Crystal, Symmetry, Case, Method, Remark, Result, experiment
HfRh₆Sn, P4/mmm, -, PET-OMat-S (machine-learned potential), -, volume per atom 15.4 Å³/atom, -
BiAs₇O₁₂, P1, -, rev-vdW-DF2, doubtful, directionally averaged hole effective mass (harmonic mean) 2.314 mₑ, -
WRhNi₂, I4/mmm, (100)-plane biaxial strain: -1.5%, WC, -, mean carrier speed at the Fermi energy 3.224 10⁵ m/s, -
Cd₅OS₄, I4̄m2, -, PBEsol, -, volume per atom 22.8 Å³/atom, -
LuGaO₃, Imma, -, PBEsol, -, "Hill-averaged shear modulus GH 53.85 GPa; Hill-averaged Young's modulus 147.2 GPa; Poisson's ratio (Voigt–Reuss–Hill average) 0.367; speed of sound (longitudinal, polycrystalline) 5.348 km s⁻¹; polycrystalline shear wave velocity 2.453 km s⁻¹", -
SnS2, R-3m, at 3 GPa, r2SCAN, -, calculated Eg (direct) 1.944 eV, SnS2 (P-3m1) at ambient pressure: smallest direct gap = 2.88 eV (optical measurement)
SrMg₂Sb₂O₈, R3̄, -, r2SCAN, -, volume per atom 13.3 Å³/atom, -
ordered Ga₀.₅Al₀.₅As, P4̄m2, -, PBEsol, -, volume per atom 22.8 Å³/atom, -
Al6N3PAs2, P3m1, -, PBEsol, -, formation energy from the elements -0.61 eV per atom, -
As₂Sb₂Te₃, R3̄m, -, HSE06, -, calculated energy gap 0.00 eV, -
Ni₃Sn, P6₃/mmc, -1% uniaxial deformation along [0001], MACE-MPA-0 (machine-learned potential), -, strain energy 0.865 meV/atom; longitudinal stress in uniaxial tension (+) or compression (−) -2.149 GPa, -
Nb₅WCo₄, P4/mmm, -, r2SCAN, -, B0 221 GPa, -
P₂Se₃, P3̄m1, same cell size and shape as As₂Se₃, r2SCAN0, -, calculated Eg (direct) 1.621 eV, -
Li4PtO4, I4/m, -, HSE06, doubtful: it relaxed to a cell whose proportions differ from the given one's by over 8%, frequency of the lowest Γ-point optical mode (negative values denote imaginary frequencies) 162.7 cm^-1, -
La₂Ag₃Al₄Ge, P4̄m2, -, mBEEF, -, calculated energy gap 0.00 eV, -
Zn3STe2, P3m1, +0.5% uniaxial strain along [1-100], AK13, -, calculated Eg (direct) 1.407 eV, -
NaLiZnO₂, P3m1, -, MACE-MPA-0 (machine-learned potential), -, volume per atom 11.3 Å³/atom, -
IrSbTe, P21/c, -, r2SCAN, -, volume per atom 23.2 Å³/atom, -
ordered Nb₀.₅Ta₁.₅C, C2/m, (001)-plane biaxial strain: +1.5%, r2SCAN, -, cell parameter a 10.05 angstrom; unit cell dimension b 6.333 angstrom; c-axis length 7.303 angstrom; density 12.88 g/cm3; mean NN distance 2.186 angstrom; distance from niobium to the closest atom in its first coordination shell 2.188 angstrom, -
TaRu, P4/mmm, at 4 GPa, HSE06, -, electronic density of states near the Fermi level (within about 0.2 eV) 0.643 states/eV per atom; mean carrier speed at the Fermi energy 7.837 10⁵ m/s, -
Sr₂HfBiO₆, P1̄, -, PBEsol, doubtful: it relaxed to a cell whose proportions differ from the given one's by over 8%, formation energy from the elements -2.66 eV per atom, -
ordered Cd₀.₇₅Zn₀.₂₅S₀.₇₅Se₀.₂₅, R3m, -, PET-OMat-S (machine-learned potential), -, formation energy from the elements -0.48 eV per atom, -
4H-ZnS, P6₃mc, -, PBE0, -, calculated energy gap 4.23 eV, band gap = 3.85 eV (4H)
HfPdAgAl, P42/mmc, -, MVS, -, electronic density of states near the Fermi level (within about 0.4 eV) 0.369 states/eV per atom, -